Calculated properties

When InAuO2 (space group #166) is calculated with DFT (PBEsol), the calculated density is 9.731 g/cm3 and the cell parameter a is 3.314 Å.
When Sn2Ti2S7Se (space group #156) (-1.6% uniaxial strain along [1-100]) is calculated with PBE+D3(BJ), the cell parameter a is 3.501 Å, the unit-cell parameter c is 23.25 Å, the calculated density is 4.241 g/cm3, the average nearest-neighbor distance is 2.490 Å, the minimum distance from Ti to its nearest neighbors is 2.409 Å and the d_max from Ti to its first coordination shell is 2.594 Å.
When cubic PbCsBr3 (space group #221) (+1.5% biaxial strain in the (001) plane) is calculated with DFT (PBEsol), the hole effective mass (harmonic mean over directions) is 0.126 m0. Measurements on unstrained PbCsBr3 (Pnma) find a hole mass of 0.26 m_e (angle-resolved photoelectron spectroscopy).
When Si5Ge2Sn3 (space group #160) is calculated with GFN1-xTB (tight binding) (remark: without LO-TO splitting), the ω_max(Γ) is 399 cm^-1.
When Mg2HgSeTe2 (space group #119) is calculated with DFT (PBE) (remark: without LO-TO splitting), the ω_max(Γ) is 267 cm^-1.
When hcp Ni (+1.5% biaxial strain in the (0001) plane) is calculated with revPBE, the lowest q = 0 optical phonon frequency ν_opt (minus sign if imaginary) is 133.0 cm^-1.
We ran revTPSS on VTiO4 (space group #31) (remark: doubtful: it includes the strain energy of another functional's geometry) and found that its structural energy difference relative to the Cm form is 20.00 meV/atom.
When a two-dimensional crystal of SnO2 (+2% uniaxial strain in its plane, at right angles to a shortest lattice vector) is calculated with rSCAN, the electron affinity (EA) is 5.51 eV.
When Al3InN4 (space group #156) is calculated with DFT (PBE), the cell parameter a is 3.229 Å, the unit-cell parameter c is 10.55 Å, the calculated density is 4.391 g/cm3 and the average nearest-neighbor distance is 1.925 Å.
When SiGe (space group P63/mmc) is calculated with DFT-LDA, the formation enthalpy is 0.35 eV per atom.
We ran DFT (PBEsol) on Na2GeO3 (space group Cmc21) (+1.5% biaxial strain in the (001) plane) and found that its electron effective mass m* is 0.42 m0.
We ran DFT (PBE) on HfAl2PbO6 (space group #123) and found that its cell parameter a is 3.719 Å, its unit-cell parameter c is 7.514 Å, its calculated density is 8.560 g/cm3 and its average nearest-neighbor distance is 1.998 Å.
We ran DFT-LDA on ZrHfPbBaO6 (space group #82) (remark: doubtful: it includes the strain energy of another functional's geometry) and found that its formation enthalpy is -3.32 eV per atom.
We ran MACE-MPA-0 (machine-learned potential) on AlGaIn2As4 (space group #111) (on the lattice of In2GaAlSb4) and found that its compression modulus is 20 GPa.
We ran MACE-MPA-0 (machine-learned potential) on Al3B2P2As3 (space group R3m) and found that its C44 is 30.64 GPa, its ν (Hill average) is 0.301, its Vickers hardness predicted by an empirical model is 5.513 GPa, its longitudinal wave speed cL in a polycrystal is 6.108 km/s, its aggregate shear-wave velocity VS is 3.259 km/s and its θD from elastic constants is 407.6 K.
When Ni3CoFe2B6 (space group #38) (-2.25% biaxial strain in the (010) plane, other dimensions held) is calculated with DFT (PBEsol), the net magnetization is 0.15 Bohr magnetons per atom.
We ran hybrid DFT (HSE06) on Al2TlKCl8 (space group #65) and found that its computed VBM–CBM gap is 5.06 eV.
We ran SevenNet-l3i5 (machine-learned potential) on ZnHgSe2 (space group #156) (+2% uniaxial strain along [0001]) (remark: without LO-TO splitting) and found that its ω_max(Γ) is 179 cm^-1.
When cubic Sn2K2O3 is calculated with DFT (PBEsol) (remark: doubtful), the electron effective mass m* is 0.69 m0.
When elpasolite LaLiCs2Cl6 (at 2 GPa) is calculated with DFT (PBE), the lowest q = 0 optical phonon frequency ν_opt (minus sign if imaginary) is 19.36 cm^-1 and the relative permittivity εr (electronic contribution, averaged over directions) is 3.006.
When hexagonal perovskite MgCsCl3 (+1.5% uniaxial strain along [0001], other dimensions held) is calculated with DFT (PBE), the hole effective mass (harmonic mean over directions) is 2.396 m0, the strain-induced change in total energy is 0.824 meV/atom and the uniaxial stress (tension positive) is 0.713 GPa.
We ran DFT (PBE) on Ni3Ag3Sn2 (space group P-4m2) (-3% biaxial strain in the (110) plane) and found that its density of states N(E) averaged over approximately EF ± 0.2 eV is 0.541 states/eV per atom.
When c-BN is calculated with DFT (PBEsol), the calculated density is 3.510 g/cm3, the average nearest-neighbor distance is 1.562 Å, the cell parameter a is 3.608 Å and the avg. NN distance at the N site (4 neighbors) is 1.562 Å. When it is measured, the density is 3.45 g/cm³ (cubic (borazon), single crystal) and a = 3.615 Å (zincblende, 298 K).
We ran DFT (PBE) on Sc2InAlO6 (space group R3) and found that its volume per atom is 11.3 A^3/atom.